First-principles data

rhombohedral Y2CdP2Br2 in R3m
functional: DFT-PBEsol
E_form: -1.21 eV atom⁻¹

antifluorite Li2Se
functional: PBEsol+D3(BJ)
E_form: -1.33 eV atom⁻¹
experiment: formation enthalpy = -425.8 kJ/mol (electrochemistry and calorimetry)

rhombohedral NaLiTaNbO6 in R3
functional: MACE-MPA-0 (machine-learned potential)
E_form: -2.72 eV atom⁻¹

monoclinic SbGaSe2Te in Cm, two-dimensional crystal, 1L
functional: PET-OMAD-S (machine-learned potential)
remark: doubtful: it includes the strain energy of another functional's geometry
E_form: -0.28 eV atom⁻¹